monoclinic K₄P₃I₃ (space group Cm), keeping the K₄P₃Br₃ lattice by PBE => calculated smallest direct gap 1.469 eV
orthorhombic ordered Ga₀.₅Al₀.₅As₀.₅Sb₀.₅ (space group Pmm2), under uniaxial strain of -0.75% in the [100] direction by PBE+D3 => calculated smallest direct gap 0.411 eV
ilmenite-type LiAsO₃ (space group R3̄), (0001) plane strained biaxially by -0.8% by r2SCAN => calculated smallest direct gap 4.695 eV
beta-Ca₃Al₂N₄ by HSE06@PBE => calculated smallest direct gap 3.996 eV
HfZr3O8 (space group C2/m), -4.5% uniaxial strain along [010] by PBE0@PBE => calculated smallest direct gap 6.218 eV
trigonal ordered Mg₀.₅Cd₀.₅S₀.₅Se₀.₅ (space group P3m1), under uniaxial strain of +1.2% in the [112̄0] direction by PBE0@PBE => calculated smallest direct gap 3.328 eV
HfZrSn2O8 (space group P2) by LDA => calculated smallest direct gap 2.891 eV
tetragonal ScBa₂TaO₆ (space group P4/mmm) by PW91 => calculated smallest direct gap 2.921 eV [observed: ScBa2TaO6 (Fm-3m): band gap 4.66 eV (powder, diffuse reflectance)]